## SnWTeSe$_3$ (C2/m, monoclinic)
r2SCAN meta-GGA results
E$_{form}$: -0.26 eV/atom

## Al2PO5 (P-1)
DFT (PBE) results
remark: doubtful: it includes the strain energy of another functional's geometry
E$_{form}$: -2.38 eV/atom

## Cd$_3$Mg$_3$Te$_5$Se (Cm, monoclinic)
PET-OMat-S (machine-learned potential) results
E$_{form}$: -0.70 eV/atom

## BaZrO3 (Imma)
DFT (PBE) results
remark: doubtful: it includes the strain energy of another functional's geometry
E$_{form}$: -3.27 eV/atom
experiment: BaZrO3 (Pm-3m): formation enthalpy = -1780 kJ/mol, or -3.689 eV/atom (298 K, Barin's thermochemical tables)

## CaI$_2$ (Pnnm, orthorhombic)
r2SCAN meta-GGA results
E$_{form}$: -1.99 eV/atom
experiment: CaI2 (P-3m1): formation enthalpy = -533.5 kJ/mol (single crystal, 298 K)

## MnCoSeTe (P3m1)
DFT (PBE) results
E$_{form}$: -0.12 eV/atom

## CuAgI$_2$ (P3m1, trigonal)
MACE-MPA-0 (machine-learned potential) results
E$_{form}$: -0.32 eV/atom

## Ti$_2$SrBaO$_6$ (Cm, monoclinic)
DFT (PBE) results
remark: doubtful: it includes the strain energy of another functional's geometry
E$_{form}$: -3.09 eV/atom

## Ga4C (R-3m)
r2SCAN meta-GGA results
remark: doubtful: it includes the strain energy of another functional's geometry
E$_{form}$: 0.27 eV/atom

## Ge$_3$Si$_2$C (Imm2, orthorhombic)
DFT-LDA results
E$_{form}$: 0.19 eV/atom

## WTiV2O8 (Pm)
DFT (PBEsol) results
E$_{form}$: -2.53 eV/atom

## Ni$_2$ZnPt$_3$ (C2/m, monoclinic)
DFT (PBE) results
E$_{form}$: -0.24 eV/atom

## PbSnSe2 (R-3m)
PET-OMAD-S (machine-learned potential) results
E$_{form}$: -0.48 eV/atom

## SnSi3 (Pmma)
r2SCAN meta-GGA results
remark: doubtful: it includes the strain energy of another functional's geometry
E$_{form}$: 0.12 eV/atom

## Hf2Zr2S4Te3Se, sheet
AM05 results
remark: doubtful: it includes the strain energy of another functional's geometry
E$_{form}$: -1.28 eV/atom

## Zr$_4$Te$_3$SSe$_4$, ultrathin sheet
PET-MAD-S 1.6 (machine-learned potential) results
E$_{form}$: -1.40 eV/atom